| formula | space group | method | net spin moment [μB/atom] | measured |
|---|---|---|---|---|
| UFeAs2 | P4/nmm | LDA | 0.00 | - |
| FeNi | I41/amd, no. 141 | rev-vdW-DF2 | 1.64 | Fe0.5Ni0.5 (alloy, Fm-3m): saturation moment per atom 1.65 μB (magnetisation) |